Calculations on RuAl2 (space group I4/mmm) (under biaxial strain of -1% in the (001) plane) with PBE yield a calculated band gap of 0.00 eV. As measured, unstrained RuAl2 (Fddd) has a band gap of 0.3 eV (polycrystal, 95% dense, Arrhenius fit of resistivity above 500 K).
Calculations on a two-dimensional (2D) nanosheet of MoSSe with LDA (remark: doubtful) yield an ionization energy of 6.24 eV.
Calculations on IrPt7Si8 (space group Pm) (+3% biaxial strain in the (100) plane) with r²SCAN (remark: doubtful) yield an energy relative to the unstrained cell of 27.13 meV/atom.
Calculations on Pb3Sn2Se2Te3 (space group I4mm) with PBE yield a volume of 32.7 Å³/atom.
With r2SCAN+rVV10, we obtain for Ge4SSe2Te (space group Pm) a hole mass (harmonic mean over directions) of 0.883 m_e.
Calculations on ordered Hf0.5Ti0.5O2 (space group P-4m2) with HSE06 yield a calculated band gap of 3.89 eV. As measured, Hf0.5Ti0.5O2 (orthorhombic, Pbcn) has an optical gap of 3.42 eV (nanostructure, nanocrystalline sputtered film, allowed indirect transition, optical transmission).
With PET-OMat-S+D3(BJ) (machine-learned potential), we obtain for WMoS2Se2 (space group P3m1) (under biaxial strain of -2.4% in the (0001) plane) an energy relative to the unstrained cell of 16.94 meV/atom and a mean in-plane stress, positive in tension of -6.341 GPa.
With PBE+D3(BJ), we obtain for SbNbAs2Cl2 (space group P-6m2) a density of states within about 0.2 eV of the Fermi level of 0.525 states/eV per atom.
With vdW-DF-cx, we obtain for SnB2CGe (space group Ima2) (at 9 GPa) a density of states within about 0.2 eV of the Fermi level of 0.170 states/eV per atom.
Calculations on Zn6SSe3Te2 (space group P3m1) with PBEsol yield an energy of formation of -0.56 eV/atom.
With PBE, we obtain for Fe4Ta2O9 (space group P-3c1) (under biaxial strain of -0.75% in the (0001) plane) a lattice constant a of 5.172 Å, a lattice constant c of 14.46 Å, a density of 7.231 g/cm³, a mean distance to the nearest neighbour of 1.991 Å, a shortest distance from Ta to its first shell of neighbours of 1.921 Å and a longest distance from Ta to its first shell of neighbours of 2.139 Å. In the lab, unstrained Fe4Ta2O9 (trigonal corundum-derived, P-3c1) shows a = 5.232, c = 14.238 Å (296 K, powder XRD).
Calculations on SnGeS2Se2 (space group P2/m) with r2SCAN+rVV10 yield a volume of 23.2 Å³/atom.
Calculations on Ti4TaW3C4 (space group Cm) (under biaxial strain of +1% in the (001) plane) with PBEsol yield a calculated band gap of 0.00 eV.
Calculations on Pb2SnTiO6 (space group R3m) with r²SCAN yield a mean electron mass of 1.01 m_e.
With r²SCAN, we obtain for LiMnVF6 (space group P42nm) a volume of 11.5 Å³/atom. Experimentally, it has a volume of 11.72 Å³/atom (293 K, diffraction).
With r²SCAN, we obtain for ordered PdSi0.5Ge0.5 (space group P21) (uniaxial strain ε = -3% along [010]) (remark: doubtful: it relaxed to a cell whose proportions differ from the given one's by over 8%) a density of states within about 0.2 eV of the Fermi level of 0.264 states/eV per atom, an energy relative to the unstrained cell of 7.729 meV/atom and a uniaxial stress, positive in tension of -4.975 GPa.
With LDA, we obtain for MoN (space group C2/m) (remark: doubtful: it includes the strain energy of another functional's geometry) an energy relative to the P63/mmc structure of 342.1 meV/atom.
Calculations on SnSi4C5 (space group Cm) (+1% uniaxial strain along [010], other dimensions held) with GFN1-xTB (tight binding) (remark: doubtful) yield a mean electron mass of 0.42 m_e.
Calculations on K2TlScBr6 (space group Fm-3m) with PBE yield a mean electron mass of 1.16 m_e.
With PBEsol, we obtain for Li2TaNbO6 (space group Amm2) (under biaxial strain of +0.75% in the (100) plane) a calculated band gap of 3.41 eV.
With LDA, we obtain for InBN2 (space group R3) (remark: doubtful: it includes the strain energy of another functional's geometry) an energy of formation of -0.37 eV/atom.
Calculations on AuAg (space group Pm) with CHGNet 0.3.0 (machine-learned potential) yield a volume of 18.0 Å³/atom.
Calculations on ilmenite-type ZnTiO3 (under biaxial strain of -2.4% in the (11-20) plane) with PBEsol yield an energy relative to the unstrained cell of 11.80 meV/atom and a mean in-plane stress, positive in tension of -7.509 GPa.
With r²SCAN, we obtain for wurtzite BP a lattice constant a of 3.188 Å, a lattice constant c of 5.290 Å, a density of 2.981 g/cm³, a mean distance to the nearest neighbour of 1.957 Å, a shortest distance from P to its first shell of neighbours of 1.957 Å and a longest distance from P to its first shell of neighbours of 1.979 Å. When BP (cubic, F-43m) is measured, the density is 2.97 g/cm³.